formula  symmetry  system  method  result  experiment
B2 LuAu  Pm-3m  +3% biaxial strain in the (001) plane  DFT (PBEsol)  electronic DOS in a window of about ±0.2 eV centered on the Fermi energy 0.486 states/eV per atom; average v_F 6.994 10⁵ m/s; direction-averaged Drude plasma frequency 5.802 eV; free-carrier plasma energy in the ab plane 5.888 eV; intraband plasma frequency ω_p (E ∥ c) 5.624 eV; product of resistivity and electron mean free path, averaged over directions 11.71 10⁻¹⁶ Ω m²  -
rock-salt BaS  Fm-3m  at 6 GPa  WC  volume per atom 29 Å^3/atom  BaS (Fm-3m) at ambient pressure: volume 32.58 Å³/atom (diffraction)
cubic Na2S  -  -  DFT (PBEsol)  maximum zone-centre phonon frequency ω_max of the modelled cell 234.5 cm^-1  -
GaBP2  P3m1, #156  +1% equibiaxial strain in (0001)  DFT (PBEsol)  strain component in the direction normal to (0001) -0.267 %  -
Hf2ZrCN2  P3m1, #156  -  PET-OMat-S (machine-learned potential)  lowest q = 0 optical phonon frequency ν_opt (minus sign if imaginary) 93.09 cm^-1  -
zinc-blende ZnO  -  under uniaxial strain of +1.2% in the [110] direction  DFT (PBEsol)  mass density 5.720 g/cm3; mean nearest-neighbor separation 1.972 angstrom; shortest Zn nearest-neighbour distance 1.972 angstrom; distance from zinc to the furthest atom in its first coordination sphere 1.973 angstrom; average transverse strain -0.460 %  unstrained ZnO (P63mc): density 5.61 g/cm³ (bulk)
AlBNP  P3m1, #156  -  DFT (PBEsol)  incompressibility 171 GPa  -
ScInN2  R-3m  -  DFT (PBEsol)  elastic stiffness coefficient c13 102.3 GPa; elastic stiffness coefficient c33 358.9 GPa; elastic stiffness coefficient c44 86.00 GPa; Poisson's ratio (Voigt–Reuss–Hill average) 0.263; longitudinal wave velocity of the polycrystalline aggregate 7.230 km/s; transverse acoustic velocity v_T in polycrystalline form 4.099 km/s  -
defect chalcopyrite HgIn2Te4  -  -  r2SCAN meta-GGA  reciprocal of the direction-averaged inverse hole effective mass 0.182 m0  -
MgHgS2  P-4m2, #115  -  HSE06@PBE  calculated direct gap E_g,dir 2.123 eV  -
HfWC  P3m1  -  DFT (PBEsol)  product of resistivity and electron mean free path, averaged over directions 50.29 10⁻¹⁶ Ω m²; in-plane ρλ product 52.70 10⁻¹⁶ Ω m²; c-axis resistivity–mean free path product 46.08 10⁻¹⁶ Ω m²; Poisson's ratio (Voigt–Reuss–Hill average) 0.299; longitudinal wave velocity of the polycrystalline aggregate 5.167 km/s; transverse acoustic velocity v_T in polycrystalline form 2.765 km/s  -
GaBAsSb  R3m  +2.4% biaxial strain in the (0001) plane  DFT (PBEsol)  incompressibility 69 GPa  -